Computed values

SbSe$_{2}$ (C2/m, No. 12), recoil-free γ-ray resonance absorption by antimony-121 | r2SCAN+rVV10 | isomer shift against InSb (Sb): -5.89 mm/s | quadrupole coupling (Sb): 7.73 mm/s | field gradient Vzz (Sb): -17.6 ×10²¹ V/m² | field gradient's asymmetry (Sb): 0.09
Ac$_{3}$PaRb$_{3}$Se$_{8}$ (R$\bar{3}$m, No. 166) | r2SCAN+rVV10 | distance to the next valence band of its spin: 1.83 eV | distance to the valence top of the other spin: 1.87 eV
C$_{6}$Cl$_{2}$FeO$_{3}$S (P$\bar{1}$, No. 2) | r2SCAN+rVV10 | volume: 17 Å³ per atom [experiment: volume = 17.24 Å³/atom (150 K, diffraction)]
InLa$_{2}$Te (Pmmm, No. 47) | r2SCAN+rVV10 | states at Fermi level with spin-orbit coupling: 0.69 per eV per atom
MgRh$_{4}$Zn$_{8}$ (I4/mmm, No. 139) | r²SCAN | electrons per atom (filled shells, Rh 4d): 8.8 | band centre from the Fermi level (filled shells, Rh 4d): -2.45 eV | electrons per atom (filled shells, Zn 3d): 10 | band centre from the Fermi level (filled shells, Zn 3d): -7.35 eV
Na3ScPu2S6 (C2/m) | r²SCAN | hole mass (along b): 43 m_e
BiCaMg (I4/mmm, No. 139) | r2SCAN+rVV10 | reflectance (450 nm): 47 % | reflectance (550 nm): 46 % | reflectance (633 nm): 45 % | reflectance (650 nm): 45 %
Ba$_{3}$O$_{9}$PaPu$_{2}$ (C2/m, No. 12) | r2SCAN+U | volume: 17 Å³ per atom
Nb4C2AsS (P-6m2) | r²SCAN | permittivity at 633 nm (ε1): -5.1 | permittivity at 633 nm (ε2): 19
Ba$_{5}$P$_{6}$Sn$_{2}$ (Pbam, No. 55) | r2SCAN+rVV10 shifted to the HSE06 gap | refractive index at 589 nm (along a): 3.37 | refractive index at 589 nm (along b): 3.39 | refractive index at 589 nm (along c): 3.68
Sr3Au11 (Immm) | r²SCAN | absorption of a small sphere in water (400 to 700 nm): 28 μm²/μm³ | absorption of a small sphere in water (700 to 1350 nm): 4.2 μm²/μm³
HfSiZn (Pnma, No. 62) | r²SCAN | plasma frequency: 2.61 eV | rms Fermi velocity: 5.23 ×10⁵ m/s | resistivity times mean free path: 42.2 ×10⁻¹⁶ Ω m² | lowest plasma frequency: 2.51 eV | highest plasma frequency: 2.69 eV | resistivity times mean free path along best axis: 39.3 ×10⁻¹⁶ Ω m²
AsLaTeY (R3m, No. 160) | r2SCAN+rVV10 | width of hyperbolic range: 0.06 eV | mean interband ε2 from 800 to 2500 nm: 5.1
B$_{4}$MnVW$_{2}$ (Pmm2, No. 25) | r²SCAN | electrons per atom (filled shells, V 3d): 3.9 | band centre from the Fermi level (filled shells, V 3d): -2.81 eV | electrons per atom (filled shells, W 5d): 5.0 | band centre from the Fermi level (filled shells, W 5d): -4.06 eV | electrons per atom (filled shells, Mn 3d): 5.7 | band centre from the Fermi level (filled shells, Mn 3d): -2.94 eV
CaNa$_{2}$O$_{12}$P$_{4}$ (P4/nbm, No. 125) | r²SCAN | electron density of states mass: 0.52 m_e | effective density of conduction states at 300 K: 9.3e+18 per cm³ | distance to the next conduction band: 1.33 eV | hole mass: 2.1 m_e | hole density of states mass: 1.9 m_e | effective density of valence states at 300 K: 6.5e+19 per cm³
AgV2Te4 (I41/amd) | r2SCAN+rVV10 | log moment slope with log volume: 0.45 | hydrostatic bulk modulus: 57.2 GPa